{"formula": "gamma-GaSe", "sg": "R3m", "case": "+3% biaxial strain in the (0001) plane, other dimensions held", "measured": "unstrained GaSe (R3m): band gap 2.0 eV", "xc": "HSEsol", "calculated energy gap [eV]": 0.9}
{"formula": "HfTiZr2O8", "sg": "I-42m, No. 121", "case": "+1.5% (001) biaxial strain", "xc": "B3LYP", "calculated smallest direct gap [eV]": 5.416}